Simulation summary

1. Hg2Zn6S5Se3 [#160]: M06-HF theoretical width of the largest electronic gap close to EF 5.785 eV, theoretical gap between the highest occupied and lowest unoccupied levels 5.785 eV
2. orthorhombic cadmium metastannate: MACE-MPA-0+D3(BJ) (machine-learned potential) volume per atom 12.3 Å³ per atom
3. B1 calcium telluride: PET-MAD-S 1.6 (machine-learned potential) volume per atom 32.6 Å³ per atom; vs experiment: volume = 31.93 Å³/atom (diffraction)
4. Ca2CdSbBi(100) surface [#36], 9.3 Å thick: hybrid DFT (HSE06) electron affinity χ 3.42 eV
5. CaLa2Ag6 [#191]: PET-OMat-S (machine-learned potential) ΔHf -0.30 eV per atom
6. MoRh6Sn [#123], Ge on the Sn site, 1/4 substitution: DFT (r2SCAN) substitution energy E_sub 0.24 eV
7. Mn3Sb, (111) film, about 9 Å thick: PBEsol+SOC theoretical energy band gap 0.00 eV
8. Ca3Cu8Ga3 [#2], Hf on the Ca site (15-fold site), 1/6 substitution: DFT (r2SCAN) substitution energy E_sub -0.17 eV
9. AgMnSe2 [#160]: DFT (PBEsol) (remark: not the ground state) volume per atom 20.4 Å³ per atom
10. pyrite-type ruthenium dioxide, P on the Ru site, 1/8 substitution: hybrid DFT (HSE06) substitution energy E_sub -1.12 eV
11. Au3Sb2 [#72]: rev-vdW-DF2 DOS within ~0.4 eV of EF 0.414 states/eV per atom
12. Cu7Zn2, (10-10) film, thickness ≈ 12 Å, Ni substituted for the outermost Cu: hybrid DFT (HSE06) (remark: doubtful) work function Φ 4.53 eV
13. SrCuGaN(100) surface [#129], 7.5 Å thick: PET-OMat-S (machine-learned potential) surface energy per unit area 0.83 J m⁻²
14. HgZn3Te4(010) surface [#8], 4.4 Å thick: MACE-MPA-0 (machine-learned potential) surface energy per unit area 0.13 J m⁻²
15. Ni4Si [I4/m], (110) surface, 15.3 Å film: hybrid DFT (HSE06) theoretical energy band gap 0.00 eV
16. Sc2GaAl2N5 [#166], neutral Sc vacancy, supercell of 40 atoms: r2SCAN+D3(BJ) theoretical width of the largest electronic gap close to EF 1.704 eV, theoretical gap between the highest occupied and lowest unoccupied levels 0.000 eV
17. ThRuSi3 [#107], neutral Si vacancy (5-fold site), 25-atom supercell, elemental reference states: hybrid DFT (HSE06) (remark: doubtful: it includes the strain energy of another functional's geometry) defect formation energy 1.89 eV
18. SrReF6 [#148]: optB88-vdW largest local magnetic moment (spin contribution) 2.489 μ_B
19. In3TeSeS2 [#2]: DFT (r2SCAN) mean nearest-neighbour (NN) distance of tellurium for a coordination number of 4 2.929 Å
20. YRu6P4 [#187]: DFT (r2SCAN) lattice parameter along the a axis 6.902 Å, c-axis lattice parameter 3.714 Å
21. Ni10PbSiAs2 [I4/mmm]: vdW-DF (remark: doubtful: it includes the strain energy of another functional's geometry) ΔHf 0.03 eV per atom
22. LaPt5Sb [#2], neutral Pt vacancy (11-fold site), 42-atom supercell, elemental reference states: PET-MAD-S 1.6 (machine-learned potential) defect formation energy 1.36 eV
23. LiTl2TiCl6 [#148], neutral Li vacancy, supercell of 40 atoms: DFT (PBEsol) (remark: doubtful) DOS within ~0.4 eV of EF 0.406 states/eV per atom
24. AgCu2Zn3 [#123]: HISS DOS within ~0.4 eV of EF 0.179 states/eV per atom
25. Cs3MgH5 [#140], Ag on the Mg site, 1/4 substitution: vdW-DF2 (remark: doubtful: the moment doesn't fit the electron count, so bands are partly filled on this k-mesh) cell spin magnetic moment 0.889 μ_B, largest local magnetic moment (spin contribution) 0.203 μ_B
26. Ga2Al2NP3 [#8]: DFT (PBEsol) (remark: doubtful: the gap is so narrow that the bands may be inverted) harmonic average of the effective mass of holes over crystal directions 0.265 m_e
27. ScZr5Ru4 [P4/mmm], Na substituting for Zr (site 3 of 3), 1 in 20: r2SCAN+SOC (remark: doubtful: it includes the strain energy of another functional's geometry) substitution energy E_sub 2.74 eV
28. PtAuAg2(11-20) surface [#187], 4.2 Å thick: DFT (r2SCAN) (remark: doubtful) DOS within ~0.2 eV of EF 0.553 states/eV per atom
29. InGa2BAs4(010) surface [#8], 5.9 Å thick: HSE03 theoretical Eg (direct) 0.628 eV
30. CsVS3(110) surface [#2], 9.9 Å thick: PBEsol+DMFT theoretical energy band gap 0.00 eV
31. K2MnI2Cl4 [#139]: DFT (r2SCAN) largest local magnetic moment (spin contribution) 3.162 μ_B
32. InAl2NP2(100) surface [#44], 5.6 Å thick: SG4 ionization potential (IP) 5.31 eV